DFT results

Calculations on the (10-14) surface of LiRhF6 (R-3) (ending in F over F, from the bulk band edges) with r²SCAN yield an E_vac − E_VBM of 8.5 eV.
With HSE06, we obtain for the (0001) surface plane of B2Be2CaFKO6 (P-31c) (KF termination above Be, from the bulk band edges) an E_vac − E_VBM of 5.6 eV.
Calculations on the (001) surface plane of alpha-sodium aluminum hexahydride (H termination above H and NaAl, from the bulk band edges) with HSE06 yield an E_vac − E_VBM of 5.3 eV.
Calculations on the (100) surface of Sr2PtIrO6 (C2/m) (ending in Sr over O, from the bulk band edges) with HSE06 yield an E_vac − E_VBM of 2.5 eV.
Calculations on the (110) surface plane of ordered Mg0.25Zn0.75Se (P-43m) (MgZnSe2 termination above Zn2Se2, from the bulk band edges) with HSE06 yield an E_vac − E_VBM of 6.3 eV.
Calculations on the (001) surface plane of Bi3O7Ta (C2221) (O termination above O and BiTa, from the bulk band edges) with r²SCAN yield an E_vac − E_VBM of 5.9 eV.
Calculations on the (001) surface plane of strontium orthostannate (P42/ncm) (2 O termination above 2 Sr, from the bulk band edges) with HSE06 yield an E_vac − E_VBM of 5.3 eV.
With HSE06, we obtain for the (011) surface plane of Ba2F8Zr (Pnma) (F termination above Ba, F, F and 2 F, from the bulk band edges) an E_vac − E_VBM of 8.7 eV.
With HSE06, we obtain for the (110) surface of B2CS (I-42d) (ending in B over CS, from the bulk band edges) an E_vac − E_VBM of 5.7 eV.
Calculations on the (100) surface plane of tin sesquisulfide (P21/m) (S (out of SnS) termination above Sn, from the bulk band edges) with r2SCAN+rVV10 yield an E_vac − E_VBM of 6.0 eV. In the lab, Sn2S3 (Pnma) shows an ionisation energy of 4.66 eV (single crystal, XPS valence band edge and secondary electron cutoff).
With HSE06, we obtain for the (001) surface plane of La4N2SSe2 (C2/m) (Se termination above La, from the bulk band edges) an E_vac − E_VBM of 5.6 eV.
Calculations on the (01-12) surface plane of Ca3MoO6 (R-3) (CaO2 termination above Ca, from the bulk band edges) with r²SCAN yield an E_vac − E_VBM of 4.9 eV.
With r²SCAN, we obtain for the (100) surface plane of LaMnOSb (P4/nmm) (LaMnOSb termination above LaMnOSb, from the bulk band edges) an E_vac − E_VBM of 3.6 eV.
Calculations on the (01-12) surface plane of O6Y3Zr (R-3) (YO2 termination above Y, from the bulk band edges) with r²SCAN yield an E_vac − E_VBM of 3.4 eV.
With r²SCAN, we obtain for the (101) surface plane of CoN2Sr2 (I4/mmm) (Sr termination above N, from the bulk band edges) an E_vac − E_VBM of 2.2 eV.
Calculations on the (21-34) surface of Gd3YO6 (R-3) (ending in GdO2 over Gd, from the bulk band edges) with r²SCAN yield an E_vac − E_VBM of 5.1 eV.
Calculations on the (110) surface plane of KLiO7P2Zn (Pmc21) (a half layer of K termination above 2 O, from the bulk band edges) with HSE06 yield an E_vac − E_VBM of 7.6 eV.
Calculations on the (100) surface plane of orthorhombic distrontium silicide (Sr termination above Sr and 2 Si, from the bulk band edges) with r²SCAN yield an E_vac − E_VBM of 2.2 eV.
Calculations on the (112) surface plane of InNi2SbZr2 (I-42d) (InSb termination above 2 Ni, from the bulk band edges) with r²SCAN yield an E_vac − E_VBM of 4.8 eV.
Calculations on the (11-1) surface plane of Ag4P2S7 (C2/c) (Ag termination above S, from the bulk band edges) with r²SCAN yield an E_vac − E_VBM of 5.5 eV.
Calculations on the (001) surface of Y5Ir2O12 (C2/m) (ending in YO2 over 2 O, from the bulk band edges) with r²SCAN yield an E_vac − E_VBM of 4.5 eV.
With r2SCAN+U, we obtain for the (010) surface plane of O8Sc2V3 (P-1) (O termination above O and ScV, from the bulk band edges) an E_vac − E_VBM of 4.5 eV.
With r²SCAN, we obtain for the (11-2) surface plane of Ca5N6Si2 (C2/m) (Ca termination above Ca2N2, from the bulk band edges) an E_vac − E_VBM of 2.8 eV.
Calculations on the (11-1) surface of FeP3O11 (C2/c) (ending in O over half a plane of O, O, P, half a plane of O, O, O and P, from the bulk band edges) with r2SCAN+U yield an E_vac − E_VBM of 9.7 eV.
With r²SCAN, we obtain for the (01-1) surface plane of AgF6Pt (P-1) (F termination above F and 2 F, from the bulk band edges) an E_vac − E_VBM of 8.3 eV.
With r²SCAN, we obtain for the (10-12) surface plane of magnetoplumbite-type strontium hexaaluminate (O (out of AlO) termination above a half layer of Al, AlO, O, 3 Al, Al2O8, O, 5 O, Sr, Al (out of AlO) and Al3O2, from the bulk band edges) an E_vac − E_VBM of 6.5 eV.
With r²SCAN, we obtain for the (112) surface plane of cupric oxide (P42/mmc) (CuO termination above CuO, from the bulk band edges) an E_vac − E_VBM of 5.1 eV. When CuO (monoclinic, C2/c) is measured, the ionisation energy is 5.42 eV.
With HSE06, we obtain for the (001) surface plane of GeHf3O8 (I-42m) (2 O termination above 2 Hf, from the bulk band edges) an E_vac − E_VBM of 8.9 eV.
Calculations on the (11-20) surface plane of BaHfO9Si3 (P-6c2) (a half layer of Si2O4 termination above O, from the bulk band edges) with r²SCAN yield an E_vac − E_VBM of 7.9 eV.
Calculations on the (01-12) surface plane of Fe3O8RhZn2 (R-3m) (a half layer of Zn termination above 2 O, from the bulk band edges) with HSE06 yield an E_vac − E_VBM of 6.1 eV.
Calculations on the (101) surface plane of MgP2 (P43212) (MgP termination above P, from the bulk band edges) with r²SCAN yield an E_vac − E_VBM of 5.3 eV.
Calculations on the (10-1) surface of SbAs3Se6 (P21/m) (ending in Se over As, Se and As, from the bulk band edges) with HSE06 yield an E_vac − E_VBM of 5.3 eV.